With r²SCAN, we obtain for Ba$_{3}$S$_{4}$Sr (space group Pm$\bar{3}$m) an energy of mixing from SrS and BaS in the Fm-3m structure of 26.58 meV/atom.

Calculations on Al1 Ga1 In2 P4 (space group P-4m2, No. 115) with r²SCAN yield a lattice constant a of 4.009 Å and a lattice constant c of 11.39 Å.

Calculations on In3Ga2Al3PN7 (space group Cm) with PET-OMat-S (machine-learned potential) yield a longitudinal speed of sound in a polycrystal of 6.458 km/s, a transverse speed of sound in a polycrystal of 3.527 km/s and an elastic Debye temperature of 487.5 K.

Calculations on Br$_{4}$CsK$_{3}$ (space group Im$\bar{3}$m) with PBE yield a mean electronic relative permittivity of 2.845, a long-wavelength refractive index (mean over directions) of 1.687 and a birefringence (extraordinary less ordinary index) of 0.000.

With SevenNet-0 (machine-learned potential), we obtain for Al5InSbAs4P (space group Cm) a formation energy of -0.41 eV per atom.

With LDA+SOC, we obtain for Sn3SiGe4 (space group P-43m) (remark: doubtful: it includes the strain energy of another functional's geometry) an energy of mixing from SiGe and SnGe in the F-43m structure of 27.71 meV/atom.

With PBEsol, we obtain for Ga$_{2}$NP (space group R3m) a density of states within about 0.4 eV of the Fermi level of 0.071 states/eV per atom.

Calculations on the (001) surface of HfMoSi (space group Pnma) (12.2 Å film) with PBEsol yield a theoretical band gap of 0.00 eV.

Calculations on NbTi3O8 (space group Cmmm) with GFN1-xTB (tight binding) yield a density of states within about 0.4 eV of the Fermi level of 0.402 states/eV per atom.

With LDA, we obtain for AlIn (space group Pm) (remark: doubtful: it includes the strain energy of another functional's geometry) a formation energy of 0.13 eV per atom.

Calculations on HfTaNbTiO8 (space group Cmm2) with optB88-vdW+U yield a volume of 12.2 Å³ per atom.

With PBEsol, we obtain for a zinc atom occupying a gallium lattice site (next to 4 Sb) in AlAsGa$_{2}$Sb$_{2}$ (space group P2$_{1}$) (substitution level 1/8) a theoretical gap between filled and empty levels of 0.000 eV.

Calculations on HfZrO4 (space group P-421m) with PBEsol yield a volume of 12.6 Å³ per atom.

Calculations on Au$_{2}$MgPt$_{8}$Zn (space group Cm) with PET-OMAD-S (machine-learned potential) yield a shear modulus (Hill average) of 54.12 GPa, a Young's modulus (Hill average) of 149.4 GPa, a highest zone-centre vibration of the computed cell of 280.8 cm⁻¹, an energy of mixing from AuMgPt4 and AuZnPt4 in the P-6 structure of 0.374 meV/atom, a Poisson's ratio (Hill average) of 0.380 and a longitudinal speed of sound in a polycrystal of 3.887 km/s.

With r²SCAN, we obtain for Ba$_{2}$FeO$_{6}$Ta (space group P4/mmm) (remark: not the ground state) a volume of 13.5 Å³ per atom.

With HSE06@PBE, we obtain for a 2D form of IIn$_{2}$Sb (space group P6$_{3}$mc) (3-layer slab) a theoretical smallest direct gap of 1.110 eV.

Calculations on Ge$_{4}$Pb$_{2}$SiSn (space group Amm2) with r²SCAN yield a volume of 28.2 Å³ per atom.

Calculations on AlAs$_{2}$Ga$_{3}$N$_{2}$ (space group P3m1) with PBE yield a lattice constant a of 3.626 Å and a lattice constant c of 12.13 Å.

Calculations on Se$_{2}$Sn (space group Fd$\bar{3}$m) with PBE+D3(BJ) yield a longitudinal speed of sound in a polycrystal of 3.384 km/s, a transverse speed of sound in a polycrystal of 1.974 km/s and an elastic Debye temperature of 217.3 K. In the lab, Se2Sn (1T, CdI2-type, P-3m1) shows a Debye temperature of 180 K (powder, calorimetric, low-temperature heat capacity).

With PBEsol, we obtain for a (1 0 0)-oriented surface of CoFeNi (space group I4mm) (t$_{film}$ = 3.7 Å) a density of states within about 0.2 eV of the Fermi level of 1.215 states/eV per atom, a spin polarisation near the Fermi level of -73.66 % and a largest spin moment on one atom of 2.804 μB.

Calculations on a (0 1 0)-oriented surface of Cu$_{2}$NiPt (space group C2/m) (t$_{film}$ = 7.9 Å) with PBEsol yield a surface energy of 2.31 J/m².

With r²SCAN, we obtain for a 2D form of GaSe (space group C2/m) (3-layer slab) a hole mass (harmonic mean over directions) of 0.912 m_e.

With LDA, we obtain for a neutral Se vacancy in a sheet of Al2SeS (36-atom cell, from the pure elements) (remark: doubtful: it includes the strain energy of another functional's geometry) a formation energy of 2.79 eV.

Calculations on Hf substituting for Ta in Li5TaO5 (space group C2/m) (1 in 6) with PBEsol yield a theoretical widest gap near the Fermi level of 3.754 eV and a theoretical gap between filled and empty levels of 0.000 eV.

Calculations on CdSe$_{3}$Zn$_{2}$ (space group Imm2) with MACE-MPA-0 (machine-learned potential) yield a volume of 25.7 Å³ per atom.

Calculations on Ga4AlSbAs4 (space group Cm) with optB88-vdW yield an energy of mixing from Ga4AlSb5 and Ga4AlAs5 in the Imm2 structure of 9.862 meV/atom.

With r²SCAN, we obtain for Br$_{2}$CoCrS$_{2}$ (space group Pmm2) (remark: doubtful: it includes the strain energy of another functional's geometry) a formation energy of -0.82 eV per atom.

With r²SCAN, we obtain for Ge$_{3}$Pt$_{8}$Si$_{5}$ (space group Pm) a density of states within about 0.4 eV of the Fermi level of 0.253 states/eV per atom.

Calculations on the (11-20) surface of V2STe2 (space group P-6m2) (5.6 Å film) with PBEsol yield a magnetic moment of 0.04 μB per atom.

Calculations on Cl$_{4}$Cs$_{6}$O (space group R$\bar{3}$c) with PBEsol yield a lattice constant a of 13.13 Å and a lattice constant c of 16.52 Å. When it is measured, a = 13.247, c = 16.58 Å (diffraction).

Calculations on a neutral H interstitial in ScCu3In2O6 (space group C2/m) (36-atom cell, from the pure elements) with PBEsol yield a formation energy of 0.69 eV.

Calculations on a (0 1 0)-oriented surface of NbS$_{4}$V (space group Cmmm) (t$_{film}$ = 4.1 Å) with PET-OMAD-S (machine-learned potential) yield a surface energy of 0.71 J/m².